First-principles data

WC gives Zr₂RuIn (space group P4/mmm) (pressure: 8 GPa) a V/N of 18.4 Å³ per atom.
HSE03 gives BaZnSnSi₂ (space group I4̄m2) (using the BaZnAlSi₂ cell parameters) a calculated Eg of 0.00 eV.
HSE03 gives LiNbOsSn (space group F4̄3m) an average electron effective mass of 0.39 mₑ.
r2SCAN meta-GGA predicts that ZrTiZnN (space group P2/m) has an average distance d_avg from Ti to the 3 nearest atoms of 2.137 Å and an average distance d_avg from Zr to the 3 nearest atoms of 2.210 Å.
r2SCAN meta-GGA gives HfZrGe₂O₈ (space group I4̄m2) ((100)-plane biaxial strain: -3%) a lattice parameter c of 6.079 Å, a calculated density of 6.703 g/cm³, an average nearest-neighbor distance of 1.774 Å, a shortest Zr–neighbor distance in the first coordination shell of 2.059 Å, a longest Zr–neighbour distance in the first coordination sphere of 2.291 Å and an out-of-plane strain ε⊥ for the (100) orientation of 1.887 %.
When InP (zincblende, F-43m) is measured, the density is 4810 kg/m³ (298 K). r2SCAN meta-GGA gives rock-salt InP an a-axis lattice constant of 5.495 Å, a calculated density of 5.837 g/cm³ and an average nearest-neighbor distance of 2.747 Å.
BEEF-vdW predicts that TaZrCrRu (space group P4mm) (on the lattice of TaNbCrRu) has a density of electronic states g(E) within roughly 0.2 eV on either side of the Fermi level of 0.659 states/eV per atom, an average band velocity magnitude at EF of 4.158 10⁵ m/s, a near-EF spin polarization of -18.81 % and a maximum site-projected spin moment of 0.623 μB.
HSE06 hybrid DFT gives Al2PAs (space group P3m1) a calculated density of 3.058 g/cm³, an average nearest-neighbor distance of 2.400 Å, an a-axis lattice constant of 3.937 Å, a lattice parameter c of 19.40 Å and a mean bond length between the Al site and its 4 nearest neighbours of 2.416 Å.
HSE06 hybrid DFT gives LaAlGa₂O₆ (space group R3̄) a calculated Eg of 5.40 eV.
vdW-DF predicts that LiBa₂AgBr₆ (space group R3) has a V/N of 34.4 Å³ per atom.
DFT (PBEsol) predicts that WNbSi₂ (space group P4mm) has a lowest optical-branch frequency at the BZ center (negative for an imaginary mode) of 162.5 cm^-1, a basal-plane resistivity due to electron-phonon scattering at 300 K of 21.18 micro-ohm cm, a ρph(300 K) along c of 89.78 micro-ohm cm, an electron-phonon mass enhancement parameter λ of 0.561 and an electron MFP at 300 K of 6.000 nm.
In the lab, BaS2 (C2/c) shows a band gap of 2.72 eV (nanostructure, diffuse reflectance). WC gives BaS₂ (space group Immm) ((010)-plane biaxial strain: +3.6%) a calculated Eg of 0.62 eV.
MACE-MPA-0 (machine-learned potential) gives NbAu₂ (space group Cmcm) a lowest optical-branch frequency at the BZ center (negative for an imaginary mode) of 53.54 cm^-1.
PET-OMat-S (machine-learned potential) gives CsLiCdSe₂ (space group I4̄m2) a V/N of 29.7 Å³ per atom.
SCAN+rVV10 gives TiNiCuAl (space group F-43m) (+0.5% biaxial strain in the (001) plane) a density of electronic states g(E) within roughly 0.2 eV on either side of the Fermi level of 0.479 states/eV per atom, an average band velocity magnitude at EF of 3.445 10⁵ m/s, a strain energy of 0.357 meV atom⁻¹ and a half-trace of the in-plane stress tensor (compression negative) of 0.900 GPa.
DFT (PBEsol) predicts that Zn5S2SeTe2 (space group Cm) has a VRH shear modulus G of 28.57 GPa, a Hill-averaged Young's modulus of 74.31 GPa, a Poisson's ratio (Voigt–Reuss–Hill average) of 0.300, a speed of sound (longitudinal, polycrystalline) of 4.377 km s⁻¹ and a S-wave velocity of the polycrystalline material of 2.338 km s⁻¹.
r2SCAN meta-GGA gives Sc₄HfRu (space group P4/mmm) a calculated Eg of 0.00 eV.
PET-OMAD-S (machine-learned potential) gives Ca2MoO5 (space group C2) (at 9 GPa) a V/N of 13.4 Å³ per atom.
DFT (PBEsol) gives Fr₂ZnF₄ (space group I4/mmm) a C33 of 38.63 GPa, a C44 of 8.41 GPa, a Poisson's ratio (Voigt–Reuss–Hill average) of 0.304, a speed of sound (longitudinal, polycrystalline) of 2.578 km s⁻¹, a S-wave velocity of the polycrystalline material of 1.369 km s⁻¹ and a Debye characteristic temperature from elastic data of 168.9 K.
DFT (PBEsol) predicts that KHfO3 (space group C2/m) (remark: doubtful) has a directionally averaged hole effective mass (harmonic mean) of 3.033 mₑ.
r2SCAN meta-GGA gives K4TeSe (space group P4/mmm) a lowest optical-branch frequency at the BZ center (negative for an imaginary mode) of 66.02 cm^-1.
r2SCAN meta-GGA gives PdNiIn2 (space group Fm-3m) an electron-phonon mass enhancement parameter λ of 0.489 and an electron MFP at 300 K of 10.08 nm.
DFT (PBEsol) predicts that PdGe (space group P2₁3) has a density of electronic states g(E) within roughly 0.2 eV on either side of the Fermi level of 0.328 states/eV per atom.
B3LYP predicts that ordered Sc₀.₇₅Al₀.₂₅N (space group C2/m) ((001)-plane biaxial strain: -0.75%) has a calculated lowest direct band-gap energy E_dir of 2.930 eV.
r2SCAN-L gives Hf₂SiPTe₂ (space group P4̄m2) a density of electronic states g(E) within roughly 0.2 eV on either side of the Fermi level of 0.218 states/eV per atom.
r2SCAN meta-GGA predicts that KAlSeTe (space group I2₁2₁2₁) (+3.6% axial strain in the [010] direction) has a strain energy of 5.034 meV atom⁻¹ and an axial stress under uniaxial loading (tensile positive) of 1.376 GPa.
PBE0 predicts that Ba₃SeO₆ (space group R3̄) has a bulk modulus of 106 GPa.
r2SCAN meta-GGA predicts that Sc2TiN3 (space group Immm) has a room-temperature resistivity of 17.4 micro-ohm cm.
r2SCAN meta-GGA predicts that TiRuGe (space group P-6m2) has a product of resistivity and electron mean free path in the ab plane of 9.436 10⁻¹⁶ Ω m² and a ρλ along the c-axis of 9.494 10⁻¹⁶ Ω m².
DFT (PBEsol) predicts that ordered Ga₀.₂₅Al₀.₇₅N (space group C2/m) (pressure: 8 GPa) (remark: without LO-TO splitting) has a highest optical phonon frequency at Γ of 745 cm^-1.
DFT (PBEsol) gives ordered Ga₀.₇₅Al₀.₂₅N (space group I4̄2m) (-4.5% strain along the [001] axis, no transverse cell relaxation) a strain energy of 19.95 meV atom⁻¹ and an axial stress under uniaxial loading (tensile positive) of -12.71 GPa.
r2SCAN meta-GGA predicts that MgScIrSi (space group F4̄3m) has a directionally averaged hole effective mass (harmonic mean) of 0.422 mₑ.